First-principles data

At the PET-OMAD-S+D3(BJ) (machine-learned potential) level, C<sub>18</sub>H<sub>10</sub>Cl<sub>2</sub>O<sub>2</sub>S<sub>2</sub> (P-1) (-1.5% uniaxial deformation along [100]) shows a V/N of 10.5 A^3/atom. Measurements on unstrained C18H10Cl2O2S2 (P-1) find a volume of 11.20 Å³/atom (130 K, diffraction).